First-principles data

1. cubic CaMg₃Te₄ (No. 215): DFT (PBEsol) (remark: doubtful) hole eff. mass (directional harmonic avg.) 0.625 m_e
2. trigonal Li₂H₆PtO₆ (No. 147), under biaxial strain of -1.5% in the (0001) plane: r2SCAN+D3(BJ) strain energy per atom 1.331 meV atom⁻¹, mean biaxial stress (tension positive) -2.035 GPa
3. PbHg4Se4Te (I-4m2): HISS electron effective mass 0.13 m_e
4. normal spinel MgAl₂O₄, uniaxial ε_[110] = +2%, ε_⊥ = 0: DFT (PBEsol) (remark: without LO-TO splitting) ω_max(Γ) 725 cm⁻¹; vs experiment: unstrained MgAl2O4 (cubic spinel, Fd-3m): highest zone-centre phonon = 782 cm⁻¹ (single crystal, Raman spectroscopy)
5. HfPt3S8 (P-3m1): HSE06+D3(BJ) calculated electronic band gap 0.44 eV
6. orthorhombic CaSn₂Se₃ (No. 71): DFT (LDA) lowest optical-branch frequency at the BZ center (negative for an imaginary mode) 53.79 cm⁻¹
7. cubic Ba₆SnGeO₂ (No. 225): DFT (LDA) ΔH_f -1.66 eV atom⁻¹
8. orthorhombic Ti₄PtZn (No. 65): hybrid DFT (HSE06) bulk modulus K 150 GPa
9. tetragonal Ca₆MgCd₃Al₂ (No. 107): optB86b-vdW density of states within about 0.4 eV of the Fermi energy 0.622 states/eV per atom
10. Be2Pb3S3Se2 (R-3m): HISS cell volume per atom 21.1 A^3/atom
11. NbMnRuIr (F-43m), +1% biaxial strain in the (111) plane: PET-OMat-S (machine-learned potential) lowest optical-branch frequency at the BZ center (negative for an imaginary mode) 153.3 cm⁻¹
12. tetragonal VPt (No. 123): PET-OMat-S (machine-learned potential) lowest optical-branch frequency at the BZ center (negative for an imaginary mode) 166.4 cm⁻¹
13. monoclinic Sr₂MgAlIn₂ (No. 8): DFT (r2SCAN) cell volume per atom 28.9 A^3/atom
14. monoclinic La₄NiPt₃Si₄ (No. 5): DFT (r2SCAN) average bond length from Ni to its 3 closest atoms 2.323 Å, average bond length from Pt to its 3 closest atoms 2.469 Å
15. orthorhombic S (No. 67), under an applied pressure of 8 GPa: DFT (LDA) cell volume per atom 17.6 A^3/atom; vs experiment: S (Fddd) at ambient pressure: volume = 25.76 Å³/atom (298 K, diffraction)
16. AlBN2 (Pm), +1.2% biaxial strain in the (100) plane: rev-vdW-DF2 cell volume per atom 9.7 A^3/atom
17. hexagonal diamond Si, -1% [0001] uniaxial strain: HSE12 (remark: without LO-TO splitting) ω_max(Γ) 537 cm⁻¹; vs experiment: unstrained Si (4-layer polytype, P63/mmc): highest zone-centre phonon = 516 cm⁻¹ (powder, Raman at room temperature)
18. tetragonal CaNiPN (No. 129): DFT (LDA) density of states within about 0.2 eV of the Fermi energy 0.378 states/eV per atom
19. monoclinic Au₂CdSiSe₂Te₂ (No. 5): B3LYP calculated E_g^dir 1.665 eV
20. orthorhombic TaGe (No. 63): DFT (PBEsol) calculated electronic band gap 0.00 eV
21. rock salt NbC (No. 225), +1.8% [110]/[001] shear strain: hybrid DFT (HSE06) density of states within about 0.2 eV of the Fermi energy 0.286 states/eV per atom, avg. Fermi velocity v_F 10.28 10⁵ m/s, strain energy per atom 2.454 meV atom⁻¹, tangential stress 3.741 GPa
22. CrRh4 (I4/m), +1% uniaxial strain along [100]: MGGAC density of states within about 0.2 eV of the Fermi energy 0.962 states/eV per atom, spin polarization near E_F 23.53 %, maximum local spin moment 3.083 μ_B
23. cubic RuPtCuAl (No. 216): DFT (PBEsol) electrical resistivity at 300 K 14.4 μΩ cm
24. cubic Ba₂HfZrO₆ (No. 225), under an applied pressure of 20 GPa: hybrid DFT (HSE06) calculated E_g^dir 5.139 eV